Within r2SCAN+rVV10, ilmenite-type CoTiO3 (remark: doubtful: it includes the strain energy of another functional's geometry) is found to have a formation enthalpy of -2.5 eV atom⁻¹. Experiment gives it a formation enthalpy of -1207 kJ/mol (298 K).
Within r2SCAN+rVV10, rhombohedral KInS2 (space group R-3m, rhombohedral) (remark: doubtful: it includes the strain energy of another functional's geometry) is found to have a formation enthalpy of -1.2 eV atom⁻¹.
W2Mo3 (space group C2/m) was studied in MACE-MPA-0 (machine-learned potential), where its formation enthalpy equals 0.0 eV atom⁻¹.
SiO2 (space group Cc) was studied in PBE+D3(BJ) (remark: doubtful: it includes the strain energy of another functional's geometry), where its formation enthalpy equals -2.7 eV atom⁻¹. In experiments on it, the formation enthalpy is -907.4 kJ/mol (298.15 K, assessed thermochemical data).
monoclinic TiMo2WGe8 (space group Pm, monoclinic) was studied in r²SCAN (remark: doubtful: it includes the strain energy of another functional's geometry), where its formation enthalpy equals -0.1 eV atom⁻¹.
HfTiSi2O8 (space group Imm2) was studied in PBE (remark: doubtful: it includes the strain energy of another functional's geometry), where its formation enthalpy equals -2.8 eV atom⁻¹.
Within PBE, CsTeO4 (space group I41/amd) (remark: doubtful: it includes the strain energy of another functional's geometry) is found to have a formation enthalpy of -0.6 eV atom⁻¹.
Within SevenNet-l3i5 (machine-learned potential), monoclinic WTi5C6 (space group C2/m, monoclinic) is found to have a formation enthalpy of -0.8 eV atom⁻¹.